First-principles data

HSE03 run on Mg₂Cd₂S₃Se (Cmmm) finished: calculated band gap E_g = 0.8 eV
PBEsol run on hexagonal ReB₂ (P6₃/mmc), -1% [11̄00] uniaxial strain finished: calculated band gap E_g = 0.0 eV
WC run on TlGeI₃ (R3m) finished: calculated band gap E_g = 0.9 eV
LDA run on cobalt nickel silicide (CoNi₄Si₁₀) (Immm), biaxially strained by +1.2% in the (001) plane finished: calculated band gap E_g = 0.0 eV
TPSS run on yttrium indium nitride (YInN₂) (C2/m) finished: calculated band gap E_g = 0.6 eV
PBE run on calcium cadmium phosphide (CaCd₂P₂) (P3̄m1) finished: calculated band gap E_g = 0.8 eV; vs measured: band gap = 1.58 eV (powder, photoluminescence)
HSE06 run on yttrium aluminum nitride (YAlN₂) (P4/mmm) finished: calculated band gap E_g = 1.5 eV
r2SCAN run on WSnS₃Se (P3m1) finished: calculated band gap E_g = 0.0 eV